compound; symmetry; method; result; observed
Ti2Cd; No. 139; HISS+SOC; volume 18 Å³/atom; volume = 18.36 Å³/atom (diffraction)
Ga3AlP2Bi2; No. 160; DFT-LDA; calculated band gap 0.0 eV; -